When tetragonal ZrO₂ is calculated with r²SCANh, the enthalpy of formation is -3.75 eV/atom. Measurements on ZrO2 (monoclinic, P21/c) find a formation enthalpy of -262.3 kcal/mol (298 K).
We ran r²SCAN+rVV10 on LaCsP₄O₁₂ (P2₁) and found that its enthalpy of formation is -2.70 eV/atom.
We ran revTPSS on PbPt (P6₃/mmc) and found that its enthalpy of formation is -0.13 eV/atom. Experiment gives it a formation enthalpy of -69.39 kJ/mol (high-temperature direct synthesis calorimetry).
We ran B3LYP on PrB₆ (Pm-3m) and found that its enthalpy of formation is -0.52 eV/atom.
We ran BEEF-vdW on Y₂C electride (R-3m) and found that its enthalpy of formation is -0.31 eV/atom.
We ran revPBE on Pd2Si (P-62m) and found that its enthalpy of formation is -0.67 eV/atom. In the lab, it shows a formation enthalpy of -240 kJ/mol (298 K).
We ran rVV10 on alamosite (PbSiO₃) and found that its enthalpy of formation is -2.29 eV/atom. In the lab, it shows a formation enthalpy of -273.83 kcal/mol, or -2.3749 eV/atom (alamosite).
We ran optB86b-vdW on senarmontite (Sb₂O₃) and found that its enthalpy of formation is -1.39 eV/atom. Experiment gives Sb2O3 (Fd-3m) a formation enthalpy of -1.493 eV/atom (senarmontite, 298 K).
When MgSiO₃ ilmenite is calculated with r²SCAN+D3, the enthalpy of formation is -3.02 eV/atom. Experiment gives it a formation enthalpy of -1486.6 kJ/mol (ilmenite, 298.15 K).
We ran RPBE on Na2O (Fm-3m) and found that its enthalpy of formation is -1.09 eV/atom. Measurements on it find a formation enthalpy of -415.9 kJ/mol (298 K).
We ran HSEsol on alpha-Zn3P2 (P42/nmc) and found that its enthalpy of formation is -0.26 eV/atom. Experiment gives Zn3P2 (P42/nmc) a formation enthalpy of -39.5 kcal/mol (tetragonal, 298 K, from red phosphorus).
When Co3S4 (Fd-3m) is calculated with RPBE, the enthalpy of formation is -0.33 eV/atom. Measurements on it find a formation enthalpy of -360 kJ/mol (298 K, thermochemical tables).